Calculated properties

Hf2Au2InGa (R3m), 1 + 1 superlattice by r²SCAN => G_Hill 58.92 GPa, polycrystalline Young's modulus (Hill) 153.8 GPa, Poisson's ratio ν_H in the Hill approximation 0.305, longitudinal wave speed c_L in a polycrystal 4.135 km s⁻¹, transverse sound velocity v_t of the polycrystalline aggregate 2.188 km s⁻¹, Debye temperature from elastic wave velocities 263.8 K
tetragonal Rb₂Cd₂SbBi (P4mm) by r²SCAN => formation energy from the elements -0.47 eV/atom
orthorhombic nickel germanide by LAK => V/N 13.9 Å³/atom [lab value: volume = 13.40 Å³/atom (diffraction)]
orthorhombic PdAg₂Se (Cmcm) by TPSS (remark: doubtful: it includes the strain energy of another functional's geometry) => formation energy from the elements -0.09 eV/atom
tetragonal CaCdSi₂O₆ (P4/mmm), 1:1 superlattice by PBEsol => incompressibility 239 GPa
monoclinic Pb₂CdSnS₄ (P2/m) by r²SCAN => formation energy from the elements -0.59 eV/atom
orthorhombic Mn₃Co (Pmmn) by PET-OMat-S (machine-learned potential) => incompressibility 162 GPa
HfZrCu2SnSiP2 (P-4m2), 2 + 2 superlattice by PET-MAD-S 1.6 (machine-learned potential) => incompressibility 128 GPa
cubic MnVFeSi (F-43m), 1:1 superlattice by PBEsol (remark: not the ground state) => average DOS within approximately ±0.4 eV of the Fermi level 0.991 states/eV per atom, spin polarisation in the vicinity of the Fermi level -4.32 %, largest single-site spin moment (m_max) 1.933 Bohr magnetons
triclinic ordered CaMgTa₀.₅Nb₀.₅N₃ (P1), 2:2 superlattice by HSE06 => V/N 13.9 Å³/atom
SrAu2Sn2 (P4/nmm) by r²SCAN => V/N 25.2 Å³/atom
tetragonal PtSiGe (P4/nmm), 1:1 superlattice by SCAN (remark: doubtful: it includes the strain energy of another functional's geometry) => formation energy from the elements -0.55 eV/atom